1. Ba2FeO4 (#64): r2SCAN+U volume per atom 15.2 Å³/atom
2. HInO (#31): rev-vdW-DF2 volume per atom 14.9 Å³/atom
3. CdPrSb2 (#129): r2SCAN+rVV10 volume per atom 27.2 Å³/atom
4. LiCl (P63/mmc): r2SCAN0 volume per atom 16.5 Å³/atom [lab value: LiCl (Fm-3m): volume 17.00 Å³/atom (diffraction)]
5. CsRbCl2 (Pmma): r2SCAN+rVV10 volume per atom 31.8 Å³/atom
6. AlReSi (#107): r²SCAN volume per atom 13.5 Å³/atom
7. OsRuTe4 (#14): r²SCAN volume per atom 22.2 Å³/atom
8. AgK2Se4V (#70): r2SCAN+rVV10 volume per atom 28.6 Å³/atom [lab value: volume 28.67 Å³/atom (diffraction)]